Simulation summary

Calculations on AlScAg₂S₂Te₂ (C2) (in the unit cell of Ag₂AlGaS₂Te₂) with evGW@r²SCAN yield a calculated bandgap energy of 2.47 eV.

When Y2C3 (I-43d) at ambient pressure is measured, the band gap is 0 eV (a metal, no gap). With DFT-HSE06, we obtain for diyttrium tricarbide (I4̄3d) (at 16 GPa) a calculated bandgap energy of 0.00 eV.

Calculations on Ag₄Au₂PtNi (Pm) (+3% biaxial strain parallel to (001), zero out-of-plane strain) with DFT-r2SCAN yield a calculated bandgap energy of 0.00 eV.

With DFT-r2SCAN, we obtain for MnCr₂ (C2/m) (under biaxial strain of -3% in the (010) plane) a calculated bandgap energy of 0.00 eV.

With r²SCAN+rVV10, we obtain for C₆H₈O₅ (P2/c) (at 1 GPa) a calculated bandgap energy of 3.06 eV.

Calculations on PdNiCa₂O₆ (R3̄) (R3̄ ordering, 0% unlike pairs) with CAM-B3LYP yield a calculated bandgap energy of 5.49 eV.

Calculations on InAl3As2P2 (P3m1) (-1.5% uniaxial strain along [11-20]) with DD-PBE0 yield a calculated bandgap energy of 1.99 eV.

With HSEsol, we obtain for LaInSe3 (R3m) a calculated bandgap energy of 1.20 eV.

With SCAN0, we obtain for Mg₂Zn₂SSe₃ (P3m1) a calculated bandgap energy of 3.77 eV.

With DFT-HSE06, we obtain for Pt₆Co₅ (Immm) (remark: doubtful: it relaxed to a cell whose proportions differ from the given one's by over 8%) a calculated bandgap energy of 0.00 eV.

Calculations on Ti2GaC (R3m) (-2% uniaxial strain along [1-100]) with DFT-r2SCAN yield a calculated bandgap energy of 0.00 eV.

Calculations on GaRh₂YGe (P4/nmm) with MVS yield a calculated bandgap energy of 0.00 eV.

When unstrained BP (F-43m) is measured, the band gap is 2.0 eV (300 K). With GFN1-xTB (tight binding), we obtain for BP (P63/mmc) (-0.75% biaxial strain in the (0001) plane) a calculated bandgap energy of 0.82 eV.

With PBE0-1/3, we obtain for Hg₅Mg₂STe₆ (Cm) a calculated bandgap energy of 1.74 eV.

When unstrained ZrO2 (P21/c) is measured, the band gap is 5.5 eV. Calculations on monoclinic ZrO2 (P21/c) (+4.5% shear strain between [100] and [010]) with mBJ yield a calculated bandgap energy of 4.71 eV.

In experiments on ZrTiO4 (alloy, Pbcn), the band gap is 3.65 eV (diffuse reflectance at room temperature). With r²SCANh, we obtain for zirconium titanate (R3̄m) a calculated bandgap energy of 2.81 eV.

With DFT-PBEsol, we obtain for In₂Pt₄Ti₃ZrSb₂ (C2) a calculated bandgap energy of 0.79 eV.

Calculations on PtVNb₂ (P4₂/mmc) ((001)-layered antiferromagnetic order) with DFT-r2SCAN yield a calculated bandgap energy of 0.00 eV.

With rev-vdW-DF2, we obtain for Al₂SeS (P3̄m1) a calculated bandgap energy of 1.26 eV.

Calculations on B₂Al₂NP₃ (P3m1) (ε_[112̄0] = -1%, uniaxial) with r²SCAN+D3(BJ) yield a calculated bandgap energy of 0.00 eV.

With HISS, we obtain for GaMnNb (P6₃/mmc) a calculated bandgap energy of 0.00 eV.

Calculations on SbCuTe2 (P21/m) (on the lattice of NbCuTe2) with DFT-HSE06 yield a calculated bandgap energy of 0.00 eV.

Calculations on Ta2CrRu (P4/mmm) with HISS yield a calculated bandgap energy of 0.00 eV.

Calculations on CaAgGe (P63/mmc) with BEEF-vdW yield a calculated bandgap energy of 0.00 eV.

With DFT-PBEsol, we obtain for Pt₂V₂S₆TeSe (Cm) (in the unit cell of Nb₂Pt₂S₆TeSe) a calculated bandgap energy of 0.00 eV.

With DFT-r2SCAN, we obtain for Ga₄LaCa (F4̄3m) a calculated bandgap energy of 0.00 eV.

With DFT-HSE06, we obtain for ZnCd₃S₃Te (P3m1) (ε_[112̄0] = -2%, uniaxial) a calculated bandgap energy of 0.51 eV.

Calculations on AlGa₂InAs₄ (I4̄) (in the unit cell of InGa₂AlP₄) with DFT-HSE06 yield a calculated bandgap energy of 1.95 eV.

With DFT-PBEsol, we obtain for In4AlP4Sb (R3m) a calculated bandgap energy of 0.00 eV.

Calculations on HfSi3C4 (Amm2) (Pm order) with GW (G₀W₀@r²SCAN) yield a calculated bandgap energy of 1.66 eV.

Calculations on In3GaP2As2 (C2) with DFT-HSE06 (remark: doubtful: the cell may not be fully relaxed) yield a calculated bandgap energy of 0.85 eV.

Calculations on Ag₃P₁₁ (Cm) with DFT-HSE06 yield a calculated bandgap energy of 1.52 eV.